Calculations on Mg$_{2}$Zn$_{2}$S$_{3}$Se (Cm) (superlattice period 2 + 2) with DFT-LDA yield a calculated bandgap of 2.1 eV.
Calculations on ThAg$_{2}$ (P6/mmm) with AM05 yield an average volume per atom of 22 Å3/atom. In experiments on it, the volume is 22.65 Å³/atom (diffraction).
With TPSS, we obtain for NbMoSe$_{4}$ (P$\bar{6}$m2) (remark: doubtful) an electronic DOS in a window of about ±0.4 eV centered on the Fermi energy of 0.386 states/eV per atom.
Calculations on a 2D sheet of gallium(II) sulfide (2L, parallel orientation, S eclipsing S) with HSE06@PBE yield a calculated bandgap of 3.0 eV.
Calculations on a sheet of HfSe2 with DFT-LDA yield an electron affinity of 5.2 eV.
Calculations on a 2D sheet of SnBiSbTe$_{4}$ (bilayer, 180° twist, Te above subsurface Te) with rev-vdW-DF2 (remark: doubtful) yield an electron affinity of 4.5 eV.
With DFT (PBEsol), we obtain for Zr3O (P6322) an average volume per atom of 17 Å3/atom. In the lab, Zr3O (R-3c) shows a volume of 17.83 Å³/atom (diffraction).
Calculations on a 2D sheet of antimony(III) telluride (bilayer, 180° twist, Te on top of Te) with PBE+D3(BJ)+SOC yield a calculated smallest direct gap of 0.404 eV.
With DFT (PBE), we obtain for ordered Cd$_{0.5}$Hg$_{0.5}$S (P3m1) (superlattice period 1 + 1) a density of 5.916 g/cm³, a ⟨d$_{NN}$⟩ of 2.576 Å, an a of 4.219 Å, a c-axis lattice parameter of 6.866 Å, a mean Cd–neighbor distance (4 nearest neighbors) of 2.572 Å and a mean Hg–neighbor distance (4 nearest neighbors) of 2.590 Å.
With PET-OMat-S (machine-learned potential), we obtain for Ti$_{2}$FeNiSn$_{2}$ (P$\bar{4}$m2) (superlattice period 1 + 1) a modulus of rigidity (Hill average) of 38.27 GPa, a Young's modulus E in the Hill approximation of 103.1 GPa, a Poisson's ratio ν$_{H}$ in the Hill approximation of 0.347, a speed of sound (longitudinal, polycrystalline) of 4.849 km/s, a polycrystalline shear wave velocity of 2.345 km/s and a Debye temperature from elastic constants of 300.5 K.
Calculations on Nb2AsP (Imm2) with DFT (PBE) yield a calculated bandgap of 0.0 eV.
Calculations on CoNiAsP (P$\bar{3}$m1) (superlattice period 2 + 2) with DFT (PBE) yield an average volume per atom of 13 Å3/atom.